Formula; Symmetry; Case; Method; Remark; Result; observed
hexagonal Li2Ba2SbBi; P-6m2; Se incorporated on the Bi sublattice (Se_Bi), 1 out of 4; r2SCAN+D3(BJ)+SOC; -; "calculated largest E_g near the Fermi energy 0.711 eV; calculated E_LUMO − E_HOMO 0.000 eV"; -
monoclinic Ba3NF3; P2_1/m; Se incorporated on the N sublattice (Se_N), 1 out of 4; DD-r2SCANH; -; "calculated largest E_g near the Fermi energy 1.449 eV; calculated E_LUMO − E_HOMO 1.239 eV; total magnetic moment per cell 1 μB; maximum atom-resolved spin moment 0.032 μB"; -
cubic TiS2; Fd-3m; Zn incorporated on the Ti sublattice (Zn_Ti), 1 out of 16; GFN1-xTB (tight binding); -; "calculated largest E_g near the Fermi energy 0.289 eV; calculated E_LUMO − E_HOMO 0.000 eV"; undoped TiS2 (CdI2 type, P-3m1): band gap = 0.3 eV (single crystal)
delafossite AgInO2; R-3m; Hf incorporated on the In sublattice (Hf_In), 1 out of 7; PBEsol; -; "calculated largest E_g near the Fermi energy 0.448 eV; calculated E_LUMO − E_HOMO 0.000 eV"; undoped AgInO2 (α, delafossite, R-3m): band gap = 1.92 eV
chalcopyrite CuInS2; -; Ru incorporated on the In sublattice (Ru_In), 1 out of 8; HSE06; doubtful: the run may have ended in a false, metastable or unconverged electronic or spin state; "calculated largest E_g near the Fermi energy 0.353 eV; calculated E_LUMO − E_HOMO 0.000 eV"; undoped CuInS2 (I-42d): band gap = 1.53 eV (bulk)
monoclinic titanium mercury bromide (Ti2HgBr4); C2/m; neutral Ti monovacancy (V_Ti), 28-atom simulation cell; TPSSh; doubtful: a hybrid seldom loses a moment, so this one has probably kept a false state from its start; "calculated largest E_g near the Fermi energy 0.636 eV; calculated E_LUMO − E_HOMO 0.636 eV; total magnetic moment per cell 0.000 μB; maximum atom-resolved spin moment 0.012 μB"; -
orthorhombic barium oxide (BaO2); Cmce; neutral O monovacancy (V_O) (site 2 of 2), 24-atom simulation cell; HSE12s; -; "calculated largest E_g near the Fermi energy 4.542 eV; calculated E_LUMO − E_HOMO 4.542 eV"; -
tetragonal zinc indium tin arsenide (ZnIn2SnAs4); I-42m; P incorporated on the As sublattice (P_As), 1 out of 16; HSE06; -; "calculated largest E_g near the Fermi energy 0.564 eV; calculated E_LUMO − E_HOMO 0.564 eV"; -
trigonal GaAl4BN6; P3; -; r2SCAN; -; "calculated largest E_g near the Fermi energy 4.511 eV; calculated E_LUMO − E_HOMO 4.511 eV"; -
rhombohedral calcium indium lead chloride (CaIn2PbCl6); R3; neutral Xe in an interstitial position (Xe_i), 30-atom simulation cell; HSE06; -; "calculated largest E_g near the Fermi energy 2.914 eV; calculated E_LUMO − E_HOMO 2.914 eV"; -
BaCuN; P42/mmc; -; HSE12s+SOC; -; "calculated largest E_g near the Fermi energy 0.260 eV; calculated E_LUMO − E_HOMO 0.260 eV"; -
monoclinic silver manganese bromide (AgMnBr3); C2/m; neutral Mn-on-Ag antisite (Mn_Ag), 30-atom simulation cell; DD-r2SCANH; -; "calculated largest E_g near the Fermi energy 2.935 eV; calculated E_LUMO − E_HOMO 0.948 eV; total magnetic moment per cell 34 μB; maximum atom-resolved spin moment 4.582 μB"; -
tetragonal BeZnSi2As4; I-4; In incorporated on the Zn sublattice (In_Zn), 1 out of 4; HSE06; -; "calculated largest E_g near the Fermi energy 1.738 eV; calculated E_LUMO − E_HOMO 0.000 eV"; -
cubic cesium lutetium silver chloride (Cs2LuAgCl6); Fm-3m; -; HSE06; -; "calculated largest E_g near the Fermi energy 5.191 eV; calculated E_LUMO − E_HOMO 5.191 eV"; -
monoclinic vanadium oxide (V2O5); Cc; -; TASK; -; "calculated largest E_g near the Fermi energy 2.217 eV; calculated E_LUMO − E_HOMO 2.217 eV"; V2O5 (orthorhombic, Pmmn): optical gap = 2.2 eV (single crystal, optical absorption edge)
monoclinic calcium sulfide (Ca6S5); C2/m; Sb incorporated on the S sublattice (Sb_S) (site 3 of 3), 1 out of 15; HSE06; doubtful: the result may have an error that comes from the set-up or the analysis; calculated largest E_g near the Fermi energy 0.558 eV; -
triclinic Cd3STe2; P1; -; MS-PBEl; -; "calculated largest E_g near the Fermi energy 0.455 eV; calculated E_LUMO − E_HOMO 0.455 eV"; -
beta-InSe; -; neutral In monovacancy (V_In), 32-atom simulation cell; HSE06+D3(BJ); doubtful; "calculated largest E_g near the Fermi energy 0.588 eV; total magnetic moment per cell 0.500 μB; maximum atom-resolved spin moment 0.036 μB"; undoped InSe (P63/mmc): band gap = 1.28 eV
rhombohedral Fr2HCl; R-3m; -; HSE06; -; "calculated largest E_g near the Fermi energy 3.807 eV; calculated E_LUMO − E_HOMO 3.807 eV"; -
CuAlTe2; I-42d; Mo substituting for Al, 1 in 8; HSE06; -; "calculated largest E_g near the Fermi energy 1.188 eV; calculated E_LUMO − E_HOMO 1.188 eV; total magnetic moment per cell 1 μB; maximum atom-resolved spin moment 0.878 μB"; undoped CuAlTe2 (chalcopyrite, I-42d): band gap = 2.06 eV (300 K)
rhombohedral sodium rhodium selenide (NaRhSe2); R-3m; -; r2SCAN+rVV10; -; "calculated largest E_g near the Fermi energy 0.858 eV; calculated E_LUMO − E_HOMO 0.858 eV"; -
triclinic ordered In0.25Al0.75P0.5As0.5; P1; -; PBEsol+D3(BJ); -; "calculated largest E_g near the Fermi energy 0.969 eV; calculated E_LUMO − E_HOMO 0.969 eV"; -
PtTeSe4; -; nanosheet; LDA; -; "calculated largest E_g near the Fermi energy 0.549 eV; calculated E_LUMO − E_HOMO 0.549 eV"; -
RbLaTl2Br6; R3; -; HSE06; -; "calculated largest E_g near the Fermi energy 4.871 eV; calculated E_LUMO − E_HOMO 4.871 eV"; -
chalcopyrite-type CuPN2; -; -; LDA; -; "calculated largest E_g near the Fermi energy 1.862 eV; calculated E_LUMO − E_HOMO 1.862 eV"; -
CsSrF3; R-3c; Ba substituting for Cs, 1 in 6; HSE06; -; "calculated largest E_g near the Fermi energy 7.724 eV; calculated E_LUMO − E_HOMO 0.000 eV"; -
tetragonal strontium bismuth oxide (Sr5Bi2O2); P4/mmm; S incorporated on the O sublattice (S_O), 1 out of 8; HSE06; -; "calculated largest E_g near the Fermi energy 1.309 eV; calculated E_LUMO − E_HOMO 1.309 eV"; -
tetragonal barium chromium oxide (Ba3CrO5); I4/mcm; neutral O monovacancy (V_O) (next to 6 Ba), 36-atom simulation cell; r2SCAN+rVV10; -; "calculated largest E_g near the Fermi energy 0.553 eV; calculated E_LUMO − E_HOMO 0.000 eV"; -
NaCl-type CdSe; -; Li incorporated on the Cd sublattice (Li_Cd), 1 out of 16; HSE06; -; "calculated largest E_g near the Fermi energy 0.337 eV; calculated E_LUMO − E_HOMO 0.000 eV"; undoped CdSe (phase not stated): band gap = 1.74 eV (bulk material)
rhombohedral magnesium selenide (MgSe); R3m; -; HISS; -; "calculated largest E_g near the Fermi energy 4.118 eV; calculated E_LUMO − E_HOMO 4.118 eV"; MgSe (zincblende, F-43m): band gap = 4.0 eV
monoclinic ordered In0.375Ga0.125Al0.5As; Pm; Si incorporated on the As sublattice (Si_As) (site 6 of 8), 1 out of 16; HSE06; -; "calculated largest E_g near the Fermi energy 1.452 eV; calculated E_LUMO − E_HOMO 0.000 eV"; -
CdI2-type HfSe2; -; S incorporated on the Se sublattice (S_Se), 1 out of 18; r2SCAN+D3(BJ); -; "calculated largest E_g near the Fermi energy 0.840 eV; calculated E_LUMO − E_HOMO 0.840 eV"; undoped HfSe2 (1T octahedral layered, P-3m1): band gap = 1.13 eV